DFT results

r2SCAN's bands fitted to HSE06's (with spin-orbit coupling) predicts that LuAl3C3 in P63/mmc has a band gap used in the calculation (HSE06 with spin-orbit coupling) of 0.69 eV.

r²SCAN predicts that Fe6Ga in R-3m has a mean atomic volume of 11.9 Å³ per atom.

r²SCAN predicts that a (100)-oriented surface of B20 CoSi (no spin) has a surface energy γ of 2.11 J/m^2.

GGA-PBEsol predicts that Ru2Al3 in I4/mmm has a 300 K nanowire resistivity for a square cross section 8 nm on a side of 15.6 uOhm cm.

Boltzmann equation in PET-OMat, on a structure that the potential relaxed and DFT didn't gives MgCO3 in R-3c (temperature: 300) a coherence fraction κC/κL at 300 K (MLIP, BTE) of 2.73 %, a four-phonon scattering fraction for heat-carrying phonons at 300 K (BTE, MLIP) of 12.7 %, a MLIP-BTE mean free path Λ50 at 50% thermal conductivity accumulation at 300 K of 17.7 nm, a κph(300 K) along a from Boltzmann transport with a machine-learned force field of 14.71 W/(m·K), a κL along b at 300 K (BTE, MLIP) of 14.71 W/(m·K) and a c-axis phonon thermal conductivity κph at T = 300 K (Boltzmann transport equation, MLFF) of 14.95 W/(m·K). In experiments on it, the thermal conductivity is 5.83 W/(m K) (magnesite, polycrystal, 298 K, average over crystal orientations) and the thermal conductivity is 5.83 W/(m K) (magnesite).

r²SCAN gives Hf2CuGe4 in Cmcm a plasma energy ħω_p (r2SCAN) of 3.75 eV, a ρ(300 K) for 8 nm × 8 nm wire from r2SCAN of 38.8 uOhm cm, a phonon contribution to the resistivity at 77 K (Ziman formula, r2SCAN meta-GGA) of 3.92 uOhm cm, a Drude momentum relaxation time at T = 300 K calculated with r²SCAN of 13.3 fs, a temperature coefficient of the phonon-limited resistivity at 300 K in r2SCAN of 0.364 % per K and a resistivity anisotropy ρ_max/ρ_min (r2SCAN) of 3.45.

optB86b-vdW predicts that LaIr3 in R-3m has a formation energy per atom of -0.53 eV atom⁻¹.

r²SCAN gives a (101)-oriented surface of VAl in P4/mmm a surface energy γ of 1.54 J/m^2.

GGA-PBEsol gives FePd5 in Cmmm a phonon contribution to the resistivity at T = 300 K along the best-conducting axis of 4.48 uOhm cm, an average transport spin polarization P (phonon scattering only) of 75 %, a magnitude of the mean spin polarization P of the phonon-limited conductivity of 75 % and a maximum spin polarization of the phonon-limited current over all directions of 78 %.

r2SCAN+U predicts that Co2(SeO3)F2 in Pnma has a net magnetization of 0.00 μ_B/atom.

r²SCAN gives β-NaFeO2-type LiInS2 a mean atomic volume of 22.9 Å³ per atom. Experimentally, it has a volume of 22.43 Å³/atom (diffraction).

r2SCAN+rVV10 gives HfMo2O8 in C2/m a density of 5.32 g cm⁻³, a decomposition energy ΔEd (compound minus competing phases) of 22 meV/atom and an E_coh of 6.32 eV atom⁻¹.

r²SCAN predicts that a (132)-oriented surface of Ag2SnTeS2 in Imm2 has a surface energy γ of 0.32 J/m^2.

Meep, on r2SCAN+U with the gap of VASP's G0W0@r2SCAN predicts that delafossite AgFeO2 in R-3m (gap: G0W0, wavelength: 248, period: 100, width: 30, height: 150) has a 248 nm extinction ratio as a wire-grid polarizer of 35.5 dB and a TM transmittance of the wire-grid polarizer at 248 nm of 43 %.

r2SCAN+rVV10 gives the (201) surface of Sb3Se2 in C2/m a workfunction of 4.62 eV.

DD-RSH-CAM with spin-orbit coupling gives langasite-type La3Zn3Ge2SbO14 a calculated bandgap energy of 6.40 eV.

r²SCAN predicts that MgZrN2 in P3m1 (temperature: 300) has a κph ∥ c (300 K, BTE, r2SCAN) of 17.72 W/(m·K).

r²SCAN gives the (210) surface of ScZr2Ga2 in P4/mbm a surface energy γ of 1.81 J/m^2.

GGA-PBEsol gives ZrMo3N4 in Pm-3m a B0 of 332 GPa.

r2SCANh gives MgCd2S3 in Cmc21 a calculated bandgap energy of 3.01 eV.

the Bethe-Salpeter equation (on r2SCAN's bands) predicts that Pb7TeBr12 in R-3 has a S1 exciton binding energy (BSE) of 0.259 eV, an offset above S1 of the lowest singlet exciton that is not optically dark of 0.000 meV and a first bright exciton energy above S1 of 0.000 meV.

PBEsol+DMFT at 600 K with no U on the anions, paramagnetic, at long wavelengths predicts that Co2Mn3O8 in Pmn21 has a n(ω→0) from DMFT of 2.558.

HSE06 predicts that Mg5ZnN4 in Pmmn has a net magnetization of 0.00 μ_B/atom.

r²SCAN predicts that AgHg6F12 in R-3 has a mean atomic volume of 15.9 Å³ per atom.